First-principles data

PBEsol run on B1 yttrium monosulfide, (001) in-plane biaxial strain of +1.6% finished: volume = 20.9 Å³/atom; vs lab value: unstrained YS (Fm-3m): volume = 20.65 Å³/atom (diffraction)
PBEsol run on GeSiC₂ [P-4m2, tetragonal] finished: volume = 11.2 Å³/atom